DFT results

CdSnO3 (cadmium metastannate) in C2/m, uniaxial [010] strain of -2.4% / r2SCAN (remark: doubtful) / hole effective mass (harmonic mean over directions) 1.423 m_e
IrPt4Al7 intermetallic in P2/m, at p = 16 GPa / r2SCAN / atomic volume 15.6 Å³/atom
GePdSiV in Pm, at the lattice parameters of PdNiGeSi / PBEsol / calculated bandgap energy 0.00 eV
rubidium potassium vanadium oxide (RbK3VO4) in P-1 / PBE+U / a 6.537 Å / b-axis lattice constant 6.629 Å / lattice parameter c 9.525 Å
La2HfCo16 in R3m / PBE / highest spin moment of any atom 1.510 μB
niobium titanium oxide (Nb3TiO8) in P2/m, uniaxial strain ∥ [001]: +1.5%, transverse dimensions constant / PBEsol / average nearest-neighbor distance ⟨dNN⟩ 2.002 Å / shortest Nb–neighbor distance in the first coordination shell 2.018 Å / longest Nb–neighbour distance in the first coordination sphere 2.069 Å
Ni3Cu3Sn2 intermetallic in Pm, uniaxial [100] strain of -2% / MACE-MPA-0 (machine-learned potential) / atomic volume 13.5 Å³/atom
K2AuAlI6 in P4/mmm / WC / atomic volume 37.4 Å³/atom
Mg2SnO4 (magnesium orthostannate) in Pbam / rigid-ion Morse (force field) / atomic volume 11.2 Å³/atom
Al3As2InP2 in Pm, +2.4% biaxial strain parallel to (001), zero out-of-plane strain / HSE06 / calculated smallest direct gap 1.746 eV
Cd2MgSeTe2 in P3m1, uniaxial strain ∥ [1-100]: -2.4%, transverse dimensions constant / HSE06@PBE / calculated smallest direct gap 1.577 eV
Cl2P2SbTa in P-6m2, at the lattice parameters of SbTaAs2Cl2 / vdW-DF-cx / N(E) within ~0.2 eV of EF 0.504 states/eV per atom
ordered Zn0.5Hg0.5Br2, two-dimensional structure, +2.4% in-plane biaxial strain / PBE / hole effective mass (harmonic mean over directions) 1.006 m_e / E_strained − E_unstrained 6.220 meV per atom / average in-plane stress σ2D (+ tensile, − compressive) 0.880 N/m
CN2Ta6 in P312, biaxially strained by -1.6% in the (10-10) plane / r2SCAN+rVV10 / N(E) within ~0.2 eV of EF 0.279 states/eV per atom
CdAg2Sn intermetallic in F-43m / PBEsol (remark: doubtful) / N(E) within ~0.2 eV of EF 0.352 states/eV per atom
Sr2GaTaO6 in P4/mcc / PBEsol / energy relative to the I4/m ordering 29.98 meV per atom
GaSn2 intermetallic in Fm-3m, at the lattice parameters of AgSn2 / LDA (remark: doubtful) / N(E) within ~0.2 eV of EF 0.640 states/eV per atom / ⟨vF⟩ 10.11 10⁵ m/s
europium rhodium arsenide (EuRhAs2) in Pnma / PBE+U / net magnetization 0.00 μB per atom
ordered CdS0.5Te0.5 in P-4m2 / PBE / CBM effective mass 0.06 m_e
molybdenum platinum selenide (MoPtSe4) in P-6m2 / rVV10 (remark: without LO-TO splitting) / ω_max(Γ) 309 cm-1
Nb2O5 (niobium pentoxide) in Pbam, biaxially strained by -0.75% in the (001) plane / HSE06 / calculated smallest direct gap 3.924 eV [observed: unstrained Nb2O5 (orthorhombic, Pbam): band gap = 3.5 eV]
GeNiRuSi in Pmn2_1 / SevenNet-0 (machine-learned potential) / ΔHf -0.47 eV per atom
ordered GaSe0.75S0.25 in P3m1 / LDA (remark: without LO-TO splitting) / ω_max(Γ) 340 cm-1 [observed: GaSe0.75S0.25 (alloy, P-6m2): highest zone-centre phonon = 324.9 cm⁻¹ (300 K, Raman scattering)]
Mn2Ni4InGa intermetallic in R-3m, uniaxial strain ∥ [1-100]: -3.6%, transverse dimensions constant / r2SCAN / N(E) within ~0.2 eV of EF 0.621 states/eV per atom / spin polarisation near the Fermi level -41.52 % / highest spin moment of any atom 3.681 μB
h-boron nitride / GFN1-xTB (tight binding) / CBM effective mass 0.71 m_e
Bi2GeTe4 in I-4m2 / PET-MAD-S 1.6 (machine-learned potential) (remark: without LO-TO splitting) / ω_max(Γ) 111 cm-1 [observed: Bi2GeTe4 (R-3m): highest zone-centre phonon = 159.8 cm⁻¹ (single crystal, 4 K, Raman scattering)]
indium aluminum oxide (InAlO3) in R3c, biaxially strained by +1% in the (0001) plane / PBE / CBM effective mass 0.27 m_e
C5PbSi4 in R3m / SCAN (remark: doubtful: the gap is so narrow that the bands may be crossed or inverted) / calculated smallest direct gap 1.111 eV
barium hafnium zirconium oxide (Ba4HfZr3O12) in Im-3m, biaxially strained by -2% in the (001) plane / LDA / CBM effective mass 0.45 m_e
NaBiO3 in R3c / PBEsol / ΔHf -1.09 eV per atom
ZrCl3 (zirconium trichloride) in P6_3/mcm / PBE+D3(BJ) / atomic volume 26.1 Å³/atom [observed: ZrCl3 (C2/m): volume = 40.84 Å³/atom (diffraction)]
O2SSr3 in P-3m1 / HSE06@PBE / calculated smallest direct gap 3.928 eV